{"formula": "ScIn2AlN4", "sg": "R-3m, rhombohedral", "xc": "HSE", "computed lowest direct bandgap [eV]": 2.918}
{"formula": "SnV2O6", "sg": "C2/c, monoclinic", "xc": "HSE", "computed lowest direct bandgap [eV]": 1.323, "hole effective mass (harmonic mean over directions) [m_e]": 0.619}
{"formula": "BaMgO2", "sg": "P4/nmm", "case": "at 4 GPa", "xc": "SCAN0", "computed lowest direct bandgap [eV]": 5.406}
{"formula": "ZnCd4SSe4", "sg": "Imm2", "case": "+1.5% shear strain between [100] and [010]", "xc": "DD-RSH-CAM", "computed lowest direct bandgap [eV]": 1.754}
{"formula": "iodine(I) bromide (IBr)", "sg": "P21/c, monoclinic", "case": "pressure: 3 GPa", "xc": "HSE06+D3(BJ)", "computed lowest direct bandgap [eV]": 2.548}
{"formula": "BeHg4Se5", "sg": "I-4", "case": "-2% biaxial strain in the (001) plane", "xc": "PBE0", "computed lowest direct bandgap [eV]": 1.143}
{"formula": "Zr2SnPtSe8", "sg": "P3m1", "case": "+3% biaxial strain in the (0001) plane", "xc": "BEEF-vdW", "computed lowest direct bandgap [eV]": 0.815}
{"formula": "rhombohedral barium metatitanate", "case": "+1.5% strain along [11-20], no Poisson relaxation", "xc": "DD-PBE0", "computed lowest direct bandgap [eV]": 4.242, "expt.": "unstrained BaTiO3 (P4mm): smallest direct gap = 3.05 eV (298 K, optical absorption)"}
{"formula": "BaCaSn2Te4", "sg": "P2/m, monoclinic", "xc": "HSE", "computed lowest direct bandgap [eV]": 1.518, "hole effective mass (harmonic mean over directions) [m_e]": 0.278}
{"formula": "Li2TlBiBr6", "sg": "R-3, rhombohedral", "xc": "HSE", "computed lowest direct bandgap [eV]": 3.683}
{"formula": "HfO2", "sg": "Pca21", "case": "-2% biaxial strain in the (001) plane", "xc": "GGA-PBEsol", "computed lowest direct bandgap [eV]": 4.437, "expt.": "unstrained HfO2 (monoclinic, P21/c): smallest direct gap = 5.61 eV (powder, 300 K, diffuse reflectance)"}
{"formula": "InGaAl2N4", "sg": "I-4", "case": "+3% biaxial strain in the (001) plane", "xc": "HSE", "computed lowest direct bandgap [eV]": 3.058}
{"formula": "Ca4PbTe5", "sg": "I4/mmm, tetragonal", "xc": "HSE", "computed lowest direct bandgap [eV]": 1.731}
{"formula": "ordered Mg0.75Zn0.25O", "sg": "R-3m, rhombohedral", "case": "uniaxial strain ∥ [0001]: -0.5%", "xc": "HSE", "computed lowest direct bandgap [eV]": 5.265}
{"formula": "Li2HgSnSeTe3", "sg": "Cm, monoclinic", "case": "+2.4% strain along [010], no Poisson relaxation", "xc": "HSE", "computed lowest direct bandgap [eV]": 1.132, "E(ε) − E(0) [meV/atom]": 3.164, "stress along the uniaxial loading direction (positive for tension) [GPa]": 1.337}
{"formula": "BeCd2Zn5Te8", "sg": "R3m, rhombohedral", "xc": "r²SCAN0+SOC", "computed lowest direct bandgap [eV]": 2.520}
{"formula": "SnSi5", "sg": "I-4m2, tetragonal", "case": "+3.6% strain along [110], no Poisson relaxation", "xc": "r²SCANh", "computed lowest direct bandgap [eV]": 0.853}
{"formula": "MgZrIrGa", "sg": "F-43m, cubic", "xc": "GW (G0W0 from PBE)", "computed lowest direct bandgap [eV]": 1.386}
{"formula": "CuCdAlSe3", "sg": "Cm", "xc": "HSE", "computed lowest direct bandgap [eV]": 1.389}
{"formula": "PbZnSe2", "sg": "P63mc, hexagonal", "xc": "HSE", "computed lowest direct bandgap [eV]": 1.930}
{"formula": "Sr3Bi2O4Te2", "sg": "R-3m", "xc": "r²SCAN+D4", "computed lowest direct bandgap [eV]": 1.805}
{"formula": "Sr2InNbO6", "sg": "Fm-3m, cubic", "xc": "DD-r²SCANH+SOC", "computed lowest direct bandgap [eV]": 6.199}
{"formula": "TeSe3O8", "sg": "Ama2", "case": "-1% uniaxial strain along [010]", "xc": "HSE06+D3(BJ)", "computed lowest direct bandgap [eV]": 4.888, "E(ε) − E(0) [meV/atom]": 0.145, "stress along the uniaxial loading direction (positive for tension) [GPa]": -0.314}
{"formula": "Pb4SSe3", "sg": "R3m", "xc": "HSEsol", "computed lowest direct bandgap [eV]": 1.871}